Calculated properties

1. Cs2PbH4 (space group #139): PBEsol ΔEf -0.04 eV atom⁻¹
2. ordered Zr1.5Ti1.5Te2 (space group #38): rVV10 (remark: without LO-TO splitting) highest-frequency Γ mode without LO–TO splitting 234 1/cm
3. NaLiSn2Br6 (space group #146): PET-MAD-S 1.6 (machine-learned potential) elastic constant C44 3.23 GPa, Poisson's ratio νH in the Hill approximation 0.265, longitudinal wave velocity of the polycrystalline aggregate 1.667 km s⁻¹, polycrystalline shear wave velocity 0.943 km s⁻¹, θD^el 97.95 K
4. CaNiO2 (space group #63): r²SCAN magnetization M 0.00 Bohr magnetons per atom
5. PtZr2S3Se3 (space group #156): LDA (remark: doubtful: it includes the strain energy of another functional's geometry) ΔEf -1.16 eV atom⁻¹
6. TaRuNi4 (space group #216): MACE-MPA-0 (machine-learned potential) Voigt–Reuss–Hill shear modulus 115.1 GPa, Hill Young's modulus EH 302.6 GPa, elastic constant C11 414.2 GPa, elastic constant C12 202.1 GPa, elastic constant C44 121.5 GPa, Poisson's ratio νH in the Hill approximation 0.315
7. ordered SiTe1.5S0.5 (space group #8): r2SCAN+D3(BJ) conduction-band effective mass 0.53 m0
8. YScIn2N4 (space group #166): PBEsol lowest ω_opt(Γ) (< 0 if imaginary) 85.76 1/cm, mean clamped-ion dielectric constant 9.017, directionally averaged lattice thermal conductivity κL at room temperature 8.446 W/(m K), κL (⊥ c, 300 K) 9.586 W/(m K), lattice thermal conductivity parallel to c (300 K) 6.166 W/(m K), mean κ_lat of the monoisotopic crystal at room temperature 8.453 W/(m K)
9. NiAs-type MgSe (space group P63/mmc), +1.5% biaxial strain in the (0001) plane: r²SCAN lattice strain Δd/d0 of the (0001) planes -0.533 %
10. HfNbN2 (space group #25): PET-MAD-S 1.6 (machine-learned potential) V/N 11.3 Å³/atom
11. MgCdSSe (space group P63mc): HISS computed direct gap Eg,dir 2.776 eV, harmonic average of the effective mass of holes over crystal directions 0.500 m0
12. LiCuC2 (space group #123): HSE06 (remark: doubtful) computed direct gap Eg,dir 1.691 eV
13. AlB2-type BaGa2: SevenNet-0 (machine-learned potential) V/N 29.7 Å³/atom
14. PdAu2In (space group #123): PBEsol V/N 17.0 Å³/atom
15. Au2Ga2Sn (space group #164): r²SCAN V/N 20.9 Å³/atom
16. HfMoGe (space group #62): SevenNet-l3i5 (machine-learned potential) V/N 17.3 Å³/atom
17. In6PSb3As2 (space group C2): MS-B86bl (remark: doubtful: it includes the strain energy of another functional's geometry) ΔEf -0.15 eV atom⁻¹
18. Cu3SbS4 (space group #215), +2.4% uniaxial deformation along [111]: PET-OMat-S (machine-learned potential) strain energy 2.762 meV per atom, longitudinal stress in uniaxial tension (+) or compression (−) 1.869 GPa
19. RbBrCl2 (space group #166): PBEsol lowest ω_opt(Γ) (< 0 if imaginary) 53.45 1/cm, mean clamped-ion dielectric constant 3.396, n∞ (orientational average) 1.843, birefringence Δn (ne − no) 0.591
20. AgAlS2 (space group #156), (11-20) plane strained biaxially by -2.4%: HSE06 computed direct gap Eg,dir 3.119 eV, strain energy 11.59 meV per atom, average in-plane stress (tensile positive) -4.233 GPa [experiment: unstrained AgAlS2 (I-42d): band gap 3.13 eV (single crystal, room-temperature gap)]
21. Co3Cu2Ge (space group #65): PBEsol K0 197 GPa
22. TiGe2O6 (space group #162), constrained to the TiSn2O6 lattice: WC computed band gap Eg 1.23 eV
23. RbBa2O6At (space group #148): PET-MAD-S 1.6 (machine-learned potential) V/N 18.3 Å³/atom
24. Sr2N2H (space group #15): LDA (remark: doubtful: it includes the strain energy of another functional's geometry) ΔEf -0.84 eV atom⁻¹